First-principles data

L12 TiPt₃(311) (Pm-3m), 7.1 Å thick layer | HSE | E_vac − EF 4.94 eV; vs expt.: TiPt3 (Pm-3m): work function = 5.02 eV (single crystal, (111) face, ultraviolet photoelectron spectroscopy)
ordered Hf₀.₅Zr₁.₅SnN (P3m1) | GGA-PBEsol (remark: doubtful) | N(E) within ~0.4 eV of EF 0.471 states/eV per atom